Computed values

HSE06@PBE gives the AlSb(1 1 0) surface (d_slab = 8.7 Å) an ionization potential of 5.17 eV. Experimentally, it has an ionisation energy of 5.22 eV ((110) face).